Calculated properties

With MACE-MPA-0 (machine-learned potential), we obtain for trigonal SrGaSnH [No. 156] ((0001) biaxial strain, ε = +0.8%) (remark: without LO-TO splitting) a maximum zone-center phonon frequency (no LO-TO splitting) of 1137 cm^-1.
Calculations on tetragonal RuIrGeV [No. 99] with PBEsol (remark: without LO-TO splitting) yield a maximum zone-center phonon frequency (no LO-TO splitting) of 299 cm^-1.
With r2SCAN, we obtain for trigonal TaTiC [No. 156] (remark: without LO-TO splitting) a maximum zone-center phonon frequency (no LO-TO splitting) of 628 cm^-1.
Calculations on orthorhombic Sr<sub>2</sub>Sn [No. 62] with PET-OMAD-S (machine-learned potential) (remark: without LO-TO splitting) yield a maximum zone-center phonon frequency (no LO-TO splitting) of 139 cm^-1.
Calculations on tetragonal NiSi<sub>3</sub>P<sub>4</sub> [No. 121] ((001) biaxial strain, ε = +1%) with PBEsol (remark: without LO-TO splitting) yield a maximum zone-center phonon frequency (no LO-TO splitting) of 492 cm^-1.
Calculations on tetragonal Al<sub>3</sub>PSb<sub>2</sub> [No. 119] with PBEsol (remark: without LO-TO splitting) yield a maximum zone-center phonon frequency (no LO-TO splitting) of 380 cm^-1.
Calculations on YVO4 [I41/amd] with PBE (remark: without LO-TO splitting) yield a maximum zone-center phonon frequency (no LO-TO splitting) of 878 cm^-1. Experimentally, it has a highest zone-centre phonon of 891 cm⁻¹ (powder, FT-Raman).
Calculations on ZnTe (under 3 GPa) with PET-OMAD-S (machine-learned potential) (remark: without LO-TO splitting) yield a maximum zone-center phonon frequency (no LO-TO splitting) of 202 cm^-1. In the lab, ZnTe (zinc blende, F-43m) at ambient pressure shows a highest zone-centre phonon of 177 cm⁻¹ (single crystal, 300 K, off-resonance Raman).
With PBEsol, we obtain for wurtzite ZnS [No. 186] (remark: without LO-TO splitting) a maximum zone-center phonon frequency (no LO-TO splitting) of 337 cm^-1. As measured, ZnS (F-43m) has a highest zone-centre phonon of 277 cm⁻¹ (Raman scattering at room temperature).
With PBEsol, we obtain for antifluorite Na2Se [Fm-3m] (remark: without LO-TO splitting) a maximum zone-center phonon frequency (no LO-TO splitting) of 179 cm^-1.
Calculations on trigonal HgZn<sub>2</sub>Se<sub>2</sub>Te [No. 156] with Stillinger-Weber (force field) (remark: without LO-TO splitting) yield a maximum zone-center phonon frequency (no LO-TO splitting) of 313 cm^-1.
With r2SCAN, we obtain for rock-salt HfN (uniaxial strain ∥ [110]: +1.6%) (remark: without LO-TO splitting) a maximum zone-center phonon frequency (no LO-TO splitting) of 497 cm^-1.